Simulation summary

Compound	Space group	System	Functional	Remark	Result	measured
Zr4CrC2N3	No. 139	-	DFT-r2SCAN	-	DOS within ~0.2 eV of E_F 0.239 states/eV per atom; spin polarization near E_F 5.57 %; largest single-site spin moment (m_max) 3.059 μ_B	-
Co2Ni2SiGe3	No. 6	+1.6% (001) biaxial strain, out-of-plane dimension fixed	DFT (LDA)	-	DOS within ~0.2 eV of E_F 0.380 states/eV per atom; E_strain 8.305 meV per atom; half-trace of the in-plane stress tensor (compression negative) 6.384 GPa	-
PdSn4	No. 68	-	DFT-r2SCAN	doubtful	DOS within ~0.2 eV of E_F 0.378 states/eV per atom	-
PtSnWSe6	No. 156	under an applied pressure of 1 GPa	DFT-PBEsol	-	DOS within ~0.2 eV of E_F 0.198 states/eV per atom	-
Nb2TiVSi4	No. 25	-1.2% uniaxial deformation along [100]	DFT-PBEsol	-	DOS within ~0.2 eV of E_F 0.491 states/eV per atom; E_strain 0.569 meV per atom; σ_uniaxial (tensile > 0) -0.707 GPa	-
rhenium ditelluride	No. 194	-	DFT (LDA)	-	DOS within ~0.2 eV of E_F 0.912 states/eV per atom	-
cubic SrRuO3	Pm-3m	-	PBE+U	not the ground state	DOS within ~0.2 eV of E_F 0.403 states/eV per atom; spin polarization near E_F -9.63 %; largest single-site spin moment (m_max) 1.441 μ_B	SrRuO3 (Pnma): ordered moment 1.4 μB (for Ru, neutron powder diffraction)
TiTa2Si6	No. 21	-1% uniaxial deformation along [010]	DFT (LDA)	-	DOS within ~0.2 eV of E_F 0.225 states/eV per atom; E_strain 1.639 meV per atom; σ_uniaxial (tensile > 0) -3.912 GPa	-
In2B3Sb5	No. 42	under an applied pressure of 0.5 GPa	DFT-PBE	-	DOS within ~0.2 eV of E_F 0.419 states/eV per atom	-
IrCuAl	No. 69	-	SCAN	doubtful: it relaxed to a cell whose proportions differ from the given one's by over 8%	DOS within ~0.2 eV of E_F 0.372 states/eV per atom	-
tungsten	No. 229	-4.5% (001) biaxial strain, out-of-plane dimension fixed	DFT-r2SCAN	-	DOS within ~0.2 eV of E_F 0.412 states/eV per atom; Fermi velocity averaged over the Fermi surface 9.530 10⁵ m/s; E_strain 173.8 meV per atom; half-trace of the in-plane stress tensor (compression negative) -44.23 GPa	-
V5CN4	No. 166	-	DFT-r2SCAN	-	DOS within ~0.2 eV of E_F 0.725 states/eV per atom	-